fcc Cu by DFT (PBE) → cell volume per atom 11.9 Å3/atom; vs experiment: volume 11.81 Å³/atom (diffraction)
2H-GeC, at 3 GPa by TPSS → cell volume per atom 11.7 Å3/atom
ScAu2 (I4/mmm) by r2SCAN meta-GGA → cell volume per atom 18.3 Å3/atom
θ-Al2Cu (I4/mcm), at 6 GPa by DFT-LDA → cell volume per atom 13.3 Å3/atom; vs experiment: Al2Cu (I4/mcm) at ambient pressure: volume 14.96 Å³/atom (diffraction)
L12 Ni3Ge, +0.8% uniaxial strain along [111] by DFT (PBEsol) → cell volume per atom 11.0 Å3/atom
CaPbF6 (Fm-3m) by vdW-DF-C09 → cell volume per atom 20.0 Å3/atom
Zr3Sc (Pm-3m) by revPBE → cell volume per atom 23.8 Å3/atom
TiMo2 (P-3m1) by DFT-LDA → cell volume per atom 15.0 Å3/atom